alpha-B2O3 (P3121) / PBE0@PBE / theoretical E_g (direct): 9.548 eV
InAs2Al2P5 (C2221) / optPBE-vdW / theoretical E_g (direct): 0.542 eV
Cs3MoO3H3 (R3), lattice parameters set to Cs3MoO3F3 values / HSE06 hybrid DFT / theoretical E_g (direct): 4.036 eV
β-cristobalite SiO2 (I-42d), under biaxial strain of -1.2% in the (100) plane / GGA-PBEsol / theoretical E_g (direct): 5.883 eV; vs experiment: unstrained SiO2 (P42/mnm): optical gap 8.75 eV (single crystal, 290 K, optical absorption threshold)